Simulation summary

- YAu₂Cd (space group Fm3̄m, cubic), in the YAu₂In lattice: DFT (PBEsol) density of electronic states g(E) within roughly 0.2 eV on either side of the Fermi level 0.520 states/eV per atom, average electron speed at the Fermi level 7.373 10⁵ m/s
- BCT-ZnO, +2% [001] uniaxial strain, lateral dimensions fixed: RPBE (remark: without LO-TO splitting) maximum zone-center phonon frequency (no LO-TO splitting) 525 cm-1; vs lab value: ZnO (P63mc): highest zone-centre phonon = 552 cm⁻¹ (the silent B1 mode, at 10 K, by inelastic neutron scattering, on a single crystal)
- O'3-NaNiO2 (space group C2/m): DFT (PBE) V/N 10.2 Å^3/atom; vs lab value: volume = 9.98 Å³/atom (diffraction)
- Nb₂Se₃ (space group P2₁/m, monoclinic), +2.4% [100] uniaxial strain: DFT (PBE) density of electronic states g(E) within roughly 0.2 eV on either side of the Fermi level 0.478 states/eV per atom, strain energy 2.672 meV/atom, uniaxial stress (tension positive) 1.641 GPa
- Ag (space group Fm3̄m, cubic): DFT (PBE) V/N 17.8 Å^3/atom; vs lab value: volume = 17.05 Å³/atom (293 K, diffraction)
- PbTi₂SnO₆ (space group P4/mmm, tetragonal), at 6 gigapascals: LDA+U V/N 11.6 Å^3/atom
- HgBr2, sheet: DFT-LDA computed E_g^dir 2.079 eV
- Nb₆InSn (space group Pm3̄, cubic): DFT (PBEsol) D_calc 9.062 g/cc, average nearest-neighbour interatomic distance 2.674 Å, a 5.253 Å, average Sn-site bond length (12 nearest neighbors) 2.928 Å
- CdZn6O7 (space group Imm2): DFT (PBE) formation enthalpy -1.36 eV per atom
- CdGeN₂ (space group P3m1, trigonal), (0001)-plane biaxial strain: +2%: rSCAN density of electronic states g(E) within roughly 0.2 eV on either side of the Fermi level 0.130 states/eV per atom
- Li₂AlInTe₄ (space group I4̄, tetragonal): r2SCAN meta-GGA a 6.435 Å, cell parameter along the c axis 12.25 Å, D_calc 4.361 g/cc, average nearest-neighbour interatomic distance 2.686 Å
- Ge₇Si (space group Pmm2, orthorhombic), (100)-plane biaxial strain: +1.5%: DFT (PBEsol) strain energy 5.038 meV/atom, direction-averaged in-plane stress σ_ip (positive for tension) 2.256 GPa
- Sr₃AsSb (space group Pm3̄m, cubic): PET-OMat-S (machine-learned potential) V/N 40.0 Å^3/atom
- HfSn₃S₈ (space group P4̄m2, tetragonal), at 1.5 gigapascals: PBE+D3(BJ) V/N 21.5 Å^3/atom
- HgBiO₂ (space group P6₃/mmc, hexagonal), at 6 gigapascals: DFT (PBE) V/N 18.7 Å^3/atom
- HfPtSe₄, two-dimensional structure: HSEsol computed E_g^dir 1.563 eV
- Pt₃CoGeSi₃ (space group Pm, monoclinic): DFT (PBE) density of electronic states g(E) within roughly 0.2 eV on either side of the Fermi level 0.302 states/eV per atom
- ZrSe2 (space group P-3m1): PBE+D3(BJ) (remark: doubtful) V/N 24.4 Å^3/atom
- CSi₃ (space group Cmcm, orthorhombic): r2SCAN meta-GGA D_calc 2.689 g/cc, average nearest-neighbour interatomic distance 1.934 Å, a 7.054 Å, b-axis length 9.914 Å, cell parameter along the c axis 3.400 Å, average C-site bond length (4 nearest neighbors) 1.952 Å
- Mg₄InNbO₈ (space group I4̄, tetragonal): DFT (PBE) D_calc 3.652 g/cc, average nearest-neighbour interatomic distance 1.913 Å, a 7.401 Å, cell parameter along the c axis 7.188 Å, average In-site bond length (4 nearest neighbors) 2.057 Å
- HfZr2TiSe8 (space group P2/m), -1% biaxial strain in the (100) plane: vdW-DF-cx density of electronic states g(E) within roughly 0.4 eV on either side of the Fermi level 0.193 states/eV per atom
- HfZrMo2O8 (space group C222): HSEsol largest atomic spin magnetic moment 1.146 μB
- YGaO₃ (space group P6₃cm, hexagonal), in the ScGaO₃ lattice: SevenNet-l3i5 (machine-learned potential) compression modulus 246 GPa
- Pb₃Si₅C₄ (space group P3m1, trigonal): DFT (PBEsol) V/N 17.0 Å^3/atom